LDA run on melonite (NiTe2) finished: volume = 21.8 Å³ per atom; vs measured: volume = 22.94 Å³/atom (diffraction)
PBE run on Nb2SiN (P4/mmm, tetragonal) finished: volume = 14.0 Å³ per atom
PET-OMAD-S (machine-learned potential) run on AgCu2Cl3 (I-4m2, tetragonal) finished: volume = 20.5 Å³ per atom
PET-OMat-S (machine-learned potential) run on CoPdNi (P3m1) finished: volume = 12.5 Å³ per atom
PBEsol+D3(BJ) run on defect chalcopyrite CdAl2Te4 (I-4) finished: volume = 30.0 Å³ per atom
PBE run on MgGeSn2O6 (R3) finished: volume = 12.7 Å³ per atom
MACE-MPA-0 (machine-learned potential) run on NiFe (P-6m2) finished: volume = 11.4 Å³ per atom; vs measured: NiFe (P4/mmm): volume = 11.49 Å³/atom (diffraction)
PET-OMat-S (machine-learned potential) run on Mn3In (P-6m2, hexagonal) finished: volume = 14.9 Å³ per atom
PET-OMAD-S (machine-learned potential) run on GaAlSb2 (R3m) finished: volume = 28.8 Å³ per atom
MACE-MPA-0 (machine-learned potential) run on cubic BaPbO3 (Pm-3m) finished: volume = 16.5 Å³ per atom; vs measured: BaPbO3 (C2/m): volume = 15.47 Å³/atom (diffraction)
LDA run on TaCl4 (C2/m) finished: volume = 22.3 Å³ per atom; vs measured: volume = 24.57 Å³/atom (diffraction)
PBE+D3(BJ) run on BiSbS3 (Cm, monoclinic) finished: volume = 24.2 Å³ per atom
PET-OMAD-S (machine-learned potential) run on CsRbPtCl3Br3 (R3m, rhombohedral) finished: volume = 30.6 Å³ per atom
PBE+D3(BJ) run on GeSSe (P3m1) finished: volume = 20.7 Å³ per atom
LDA run on RbLaF4 (R-3m, rhombohedral) finished: volume = 17.7 Å³ per atom; vs measured: RbLaF4 (Pnma): volume = 16.84 Å³/atom (295 K, diffraction)
MEAM (force field) run on Mn2Fe3 (C2/m) finished: volume = 12.0 Å³ per atom